Formula & Symmetry & Case & Method & Remark & Result & observed \\
\hline
NbRu & P4/mmm & -1% uniaxial strain along [110] & DFT (r2SCAN) & - & electronic density of states near the Fermi level (within about 0.2 eV) 1.061 states/eV per atom; average electron speed at the Fermi level 5.008 10⁵ m/s & - \\
cubic ordered W$_{0.5}$Mo$_{0.5}$O$_3$ & Fm-3m, cubic & - & DFT (PBE) & - & cell parameter a 7.653 Å; calculated density 5.568 g/cm3; mean nearest-neighbour distance 1.910 Å & - \\
orthorhombic B$_2$FeNb$_2$ & Pmc2$_1$, orthorhombic & - & DFT (PBE) & - & volume 11.5 Å^3/atom & - \\
cubic F$_6$Rb$_2$Si & - & - & DFT (r2SCAN) & - & volume 16.5 Å^3/atom & - \\
Al2NCl & P3m1 & at 8 GPa & DFT (r2SCAN) & - & calculated energy gap 0.00 eV & - \\
orthorhombic ordered Ge$_{0.25}$Si$_{0.75}$O$_2$ & Immm, orthorhombic & biaxial ε$_∥$ = -1.5%, (010) plane & DFT (r2SCAN) & - & orientationally averaged effective hole mass (harmonic average) 1.256 mₑ; total energy per atom referenced to zero strain 9.550 meV per atom; avg. in-plane stress (+ = tension) -12.88 GPa & - \\
trigonal ordered Mg$_{0.375}$Zn$_{0.625}$O & P3m1, trigonal & - & DFT (PBE) & doubtful: it includes the strain energy of another functional's geometry & E$_f$ -1.81 eV per atom & - \\
KSn2AsBr2 & P-6m2 & - & DFT (PBEsol) & - & cell parameter a 4.167 Å; lattice parameter c 11.96 Å; calculated density 4.722 g/cm3; mean nearest-neighbour distance 3.064 Å; distance from tin to the closest atom in its first coordination shell 2.933 Å; longest Sn–X distance (X = first-shell neighbor) 3.354 Å & - \\
rocksalt GeTe & - & - & DFT (PBEsol) & - & G$_{VRH}$ 43.90 GPa; modulus of elasticity (Hill average) 103.3 GPa; energy per atom referenced to the R3m structure 10.69 meV per atom; Hill-averaged Poisson ratio 0.177; polycrystalline longitudinal sound velocity 4.253 km/s & GeTe (R3m): shear modulus 23.4 GPa (ultrasonic pulse-echo time of flight), longitudinal speed of sound 3437 m/s; GeTe (rhombohedral, R3m): Young's modulus 58.5 GPa (ceramic, 300 K, derived from ultrasonic sound velocities), Poisson's ratio 0.25 (ceramic, 300 K, derived from ultrasonic sound velocities) \\
orthorhombic MoTa & Cmmm, orthorhombic & biaxial ε$_∥$ = +0.8%, (001) plane & DFT (PBEsol) & - & volume 16.5 Å^3/atom & - \\
trigonal C$_8$HfSi$_7$ & P3m1, trigonal & - & PET-OMat-S (machine-learned potential) & without LO-TO splitting & maximum zone-center phonon frequency (no LO-TO splitting) 894 cm^-1 & - \\
CaMg2Bi2 & P-3m1 & - & HSE06@PBE & - & calculated energy gap 1.03 eV & - \\
monoclinic PdPtS$_2$Te$_2$ & Pm, monoclinic & - & r2SCAN+D3(BJ) & - & cell parameter a 4.792 Å; lattice parameter b 3.780 Å; lattice parameter c 6.976 Å; calculated density 8.161 g/cm3; mean nearest-neighbour distance 2.497 Å; angle between the a and c axes of the conventional cell 91.69 ° & - \\
tetragonal AsTa & I4$_1$md, tetragonal & biaxial ε$_∥$ = -1%, (001) plane & DFT (PBEsol) & - & strain along the (001) plane normal 1.085 % & - \\
HfZrCN & P2/m & P2/m order with 25% unlike pairs & DFT (PBEsol) & - & cell parameter a 5.610 Å; lattice parameter b 3.243 Å; lattice parameter c 10.76 Å; calculated density 10.19 g/cm3; mean nearest-neighbour distance 2.280 Å; angle between the a and c axes of the conventional cell 99.97 ° & - \\
rhombohedral BiCd$_2$O$_6$Ta & R-3, rhombohedral & biaxial ε$_∥$ = -3%, (0001) plane & HSE06@PBE & - & calculated energy gap 3.23 eV & - \\